Sc2InAl2N5 (space group I4/mmm), +2% uniaxial strain along [001], other dimensions held / DFT (PBEsol) / average nearest-neighbor distance: 2.053 Å / minimum distance from Al to its nearest neighbors: 1.940 Å / maximum first-shell bond length around aluminum: 2.203 Å
TiSi2O6 (space group C2, #5) / MACE-MPA-0 (machine-learned potential) / V/N: 15.2 Å³ per atom
ScInN2 (space group P3m1) / r2SCAN meta-GGA (remark: doubtful) / harmonic mean of the directional hole effective masses: 0.574 m₀
Ge2SbGaTe5 (space group P3m1, #156), P3m1-ordered, unlike-pair fraction 40% / rev-vdW-DF2 / unit-cell edge length a: 4.176 Å / c-axis lattice parameter: 17.07 Å / ρ_calc: 6.280 g/cc / average nearest-neighbor distance: 2.899 Å
tantalum tungsten nitride Ta5WN3 (space group Cm, #8), biaxially strained by -2% in the (100) plane / PET-OMAD-S (machine-learned potential) / V/N: 12.6 Å³ per atom
elpasolite (dipotassium sodium hexafluoroaluminate), +1.5% (111) biaxial strain, out-of-plane dimension fixed / DFT (PBE) / theoretical VBM–CBM gap: 6.65 eV
Mn-Au compound MnAu (space group Pm-3m, #221) / DFT (PBEsol) (remark: not the ground state) / ρ_calc: 13.31 g/cc / average nearest-neighbor distance: 2.733 Å / unit-cell edge length a: 3.155 Å / mean bond length between the Au site and its 8 nearest neighbours: 2.733 Å; vs lab value: a = 3.255 Å (β, CsCl type)
Ba3Sr2V4O15 (space group P-3m1) / PBE+U / highest spin magnetic moment among all atomic sites: 0.000 Bohr magnetons
ordered W0.5Mo0.5Se1.75Te0.25 (space group P3m1, #156), biaxially strained by -4.5% in the (0001) plane / GFN1-xTB (tight binding) / strain energy Es: 46.99 meV/atom / direction-averaged in-plane stress σip (positive for tension): -9.609 GPa
Cs2Sn2Cl3Br3 (space group P-4m2) / DFT (PBE) / softest optical mode frequency at q = 0 (negative if unstable): -99.33 cm⁻¹
ZrGeSi (space group C2/c), -1.2% uniaxial strain along [001] / PET-OMat-S (machine-learned potential) / strain energy Es: 1.831 meV/atom / uniaxial stress σ (positive in tension): -2.730 GPa
ordered BaZr0.5Ti0.5O3 (space group P4/mmm, #123) / DFT (PBEsol) / V/N: 13.6 Å³ per atom
paraelectric LN (space group R-3c, #167), biaxially strained by +0.5% in the (11-20) plane / PBE0@PBE / theoretical VBM–CBM gap: 5.09 eV; vs lab value: unstrained LiNbO3 (ferroelectric, R3c): optical gap 3.78 eV (direct, optical absorption)
ordered In0.5Ga0.5Se, nanosheet, uniaxial strain of -1% parallel to the shortest primitive vector / DFT-LDA / theoretical minimum direct energy gap: 1.502 eV
Hf2Se3S, sheet, -1.6% uniaxial strain along a shortest lattice vector / PBE0@PBE / electron affinity: 4.42 eV
α-sodium trioxovanadate(V), biaxially strained by -0.5% in the (100) plane / HSE06 hybrid DFT / theoretical minimum direct energy gap: 4.834 eV; vs lab value: unstrained NaVO3 (C2/c): band gap 3.1 eV (powder, 295 K, diffuse reflectance)